First-principles data

La2NiAlO6 (P4/mmm) was studied in vdW-DF-C09, where its electronic DOS in a window of about ±0.2 eV centered on the Fermi energy equals 0.102 states/eV per atom and its spin polarisation in the vicinity of the Fermi level equals 0.80 %.
Within DFT (LDA), FeVO4 (Cmmm) is found to have a ΔEf of -2.2 eV per atom. Experimentally, FeVO4 (P-1) has a formation enthalpy of -277.72 kcal/mol (298 K).
B2NP (P-4m2) was studied in DFT-PBEsol, where its cell volume per atom equals 9 Å^3/atom.
Within DFT-r2SCAN, Mg3SnZr2O9 (Cmmm) (at 12 GPa) is found to have a calculated Eg^dir of 2.400 eV.
Within SevenNet-0 (machine-learned potential), SrI2 (Fm-3m) (+1.5% biaxial strain in the (001) plane) is found to have an E(ε) − E(0) of 2.753 meV/atom and an average of the two in-plane principal stresses (tension taken as positive) of 0.655 GPa.
HfTiNbN3 (Imm2) was studied in DFT-r2SCAN, where its electronic DOS in a window of about ±0.2 eV centered on the Fermi energy equals 0.348 states/eV per atom.
Within DFT (LDA), Pb2ZnO3 (P4mm) is found to have a calculated band gap of 1.5 eV.
PbGeO2 (P4/nmm) was studied in rSCAN, where its calculated band gap equals 1.5 eV.
HgTe (P3221) (at 2 GPa) was studied in DFT-PBEsol (remark: without LO-TO splitting), where its highest-frequency Γ mode without LO–TO splitting equals 167 cm⁻¹. Experimentally, HgTe (zinc blende, F-43m) has a highest zone-centre phonon of 116 cm⁻¹ (film, 1.5 K, resonant Raman scattering).
Within HSE06@PBE, CaIrO3-type Ga2O3 is found to have a calculated Eg^dir of 3.081 eV. In experiments on Ga2O3 (β, C2/m), the smallest direct gap is 4.9 eV (ARPES).
MgReSbBi (I4/mmm) was studied in WC, where its electronic DOS in a window of about ±0.2 eV centered on the Fermi energy equals 0.772 states/eV per atom.
Within HSE06@PBE, ordered Mg0.75Zn0.25O (P4/mmm) is found to have a calculated band gap of 4.3 eV.
Within DFT-r2SCAN, PbZrO3 (P4mm) (+2.4% biaxial strain in the (100) plane) is found to have an E(ε) − E(0) of 11.21 meV/atom and an average of the two in-plane principal stresses (tension taken as positive) of 4.723 GPa.
Within SevenNet-0 (machine-learned potential), NiCuAl (P3m1) (remark: without LO-TO splitting) is found to have a highest-frequency Γ mode without LO–TO splitting of 409 cm⁻¹.
Within PET-OMat-S (machine-learned potential), ordered FeGe0.25Si0.75 (R3) is found to have a lowest ω_opt(Γ) (< 0 if imaginary) of 171.4 cm⁻¹.
Within DFT-PBE, ordered Sc0.5Al0.5N (R-3m) (remark: without LO-TO splitting) is found to have a highest-frequency Γ mode without LO–TO splitting of 668 cm⁻¹.